Computed values

NiAs2O4 [#135] by PBEsol => heat of formation -1.10 eV atom⁻¹
ZrPbBi2O6 [#25] by PBE => harmonic average of the effective mass of holes over crystal directions 1.128 m_0
ordered SnS0.5Te0.5 [#166] by PET-OMAD-S (machine-learned potential) => average volume per atom 27.1 A^3/atom
SnSi2 [I-4m2], +1.6% biaxial strain in the (110) plane by LDA => lowest zone-center optical phonon frequency (negative if imaginary) 69.36 1/cm
scrutinyite-type SnO2 by PBEsol => average volume per atom 11.9 A^3/atom [observed: SnO2 (P42/mnm): volume = 11.92 Å³/atom (diffraction)]
Ni2ThH2 [#191] by PBEsol => lowest zone-center optical phonon frequency (negative if imaginary) 112.6 1/cm
MgFe6Ga6 [P6/mmm] by PBE (remark: doubtful: it includes the strain energy of another functional's geometry) => heat of formation -0.17 eV atom⁻¹
CsRbMnO2 [P212121] by PBE+U => largest local spin magnetic moment μ_spin 4.430 μB
cubic perovskite TiSrO3, +2% isotropic strain within the (001) plane by PET-OMAD-S (machine-learned potential) => elastic strain energy 10.18 meV/atom, mean in-plane stress σ∥ (positive = tensile) 6.681 GPa
AlGa2Sb3 [Imm2], at 8 GPa by r2SCAN => lattice parameter a 4.194 Å, cell parameter along the b axis 12.57 Å, c-axis lattice parameter 5.918 Å, volumetric mass density 5.662 g/cc, mean nearest-neighbour distance 2.560 Å, mean Sb-site bond distance (CN = 4) 2.565 Å
NiMnP2S6 [#5], -1.2% isotropic strain within the (001) plane by rev-vdW-DF2 => average volume per atom 18.6 A^3/atom
Cs2NaVO4 [P21/m] by r2SCAN => calculated k-mesh bandgap (can be wider than the actual bandgap, values under 0.1 eV given as 0) 4.07 eV
GeSnO4 [Pmn21] by rigid-ion Morse (force field) => average volume per atom 10.6 A^3/atom
Pd2CoFe [#225] by r2SCAN => net spin moment 1.46 μB/atom
ordered Sc0.5Al0.5N [#166], R-3m chemical order, 38% hetero-pairs by LDA (remark: doubtful: it includes the strain energy of another functional's geometry) => total energy with respect to the R-3m configuration with 25% unlike-atom pairs 0.262 meV/atom
AlB5P6 [#38] by PBE => density of electronic states g(E) within roughly 0.4 eV on either side of the Fermi level 0.063 states/eV per atom
ZrTiO4 [P-4m2] by GW (G0W0@PBEsol) => calculated minimum direct band gap 4.056 eV [observed: ZrTiO4 (alloy, Pbcn): band gap = 3.65 eV (diffuse reflectance at room temperature)]
Pb3NbZr2O9 [Cmmm], at 12 GPa by r2SCAN => average volume per atom 13.3 A^3/atom
cubic perovskite CaSnO3 [Pm-3m], at 2.5 GPa by PBE => average volume per atom 13.4 A^3/atom [observed: CaSnO3 (Pm-3m) at ambient pressure: volume = 10.97 Å³/atom (diffraction)]
WO3 [Cmcm] by HSE06@PBE => calculated minimum direct band gap 3.201 eV [observed: WO3 (P21/c): smallest direct gap = 3.5 eV (direct optical gap, photoelectrochemical)]
Au by PBEsol => density of electronic states g(E) within roughly 0.2 eV on either side of the Fermi level 0.283 states/eV per atom, average Fermi velocity 13.39 10⁵ m/s, isotropic shear modulus μ (Hill approximation) 24.20 GPa, modulus of elasticity (Hill average) 69.41 GPa, elastic stiffness coefficient c11 194.0 GPa, elastic stiffness coefficient c12 166.9 GPa [observed: shear modulus = 29 GPa, Young's modulus = 77 GPa (298 K, commercially pure), C11 = 186 GPa (fcc, single crystal, 298 K), C12 = 163.1 GPa (fcc, 300 K)]
Be4TeO7 [#216], 3 GPa by PBEsol => static k value 7.2
CsCl-type CdSc by SevenNet-l3i5 (machine-learned potential) => average volume per atom 22.3 A^3/atom
LaAlGe [I41md], +1.5% uniaxial strain along [110] by PBE => average volume per atom 24.0 A^3/atom [observed: unstrained LaAlGe (I41md): volume = 23.23 Å³/atom (diffraction)]
TiC [#225], constrained to the HfC lattice by rVV10 => density of electronic states g(E) within roughly 0.2 eV on either side of the Fermi level 0.183 states/eV per atom, average Fermi velocity 5.133 10⁵ m/s, isotropic shear modulus μ (Hill approximation) 84.94 GPa, modulus of elasticity (Hill average) 192.1 GPa, elastic stiffness coefficient c11 149.0 GPa, elastic stiffness coefficient c12 55.69 GPa [observed: unstrained TiC (face centered cubic, Fm-3m): shear modulus = 186 GPa; unstrained TiC (fcc, Fm-3m): Young's modulus = 470 GPa]
wurtzite CdTe [#186] by PBEsol => bulk modulus B 42 GPa [observed: CdTe (zincblende, F-43m): bulk modulus = 44.5 GPa]
PdAu [Pm-3m], on the lattice of PdCu by PBE => density of electronic states g(E) within roughly 0.2 eV on either side of the Fermi level 0.519 states/eV per atom, average Fermi velocity 5.843 10⁵ m/s
AlFeBi2O6 [#146] by rSCAN (remark: doubtful: it includes the strain energy of another functional's geometry) => heat of formation -1.92 eV atom⁻¹
HfNF [#216], under uniaxial strain of -2.4% in the [111] direction by PBEsol => lattice parameter a 5.120 Å, volumetric mass density 10.48 g/cc, mean nearest-neighbour distance 2.177 Å, shortest Hf nearest-neighbour distance 2.159 Å, maximum first-shell Hf–neighbour separation r_max 2.236 Å, average transverse strain 0.991 %
HfSiC2 [#156], [1-100], [0001] shear strain component = +1.5% by GW (G0W0@PBE) => calculated band gap Eg 1.53 eV
La2LuAl3O9 [Cmmm], at 7.5 GPa by PBE => maximum first-shell La–neighbour separation r_max 2.748 Å, relative volume change -3.478 %
RuHfSr2O6 [#87], -1% isotropic strain within the (001) plane by PBEsol => density of electronic states g(E) within roughly 0.2 eV on either side of the Fermi level 0.266 states/eV per atom, spin polarization around the Fermi energy -93.74 %, largest local spin magnetic moment μ_spin 1.380 μB, elastic strain energy 3.002 meV/atom, mean in-plane stress σ∥ (positive = tensile) -3.511 GPa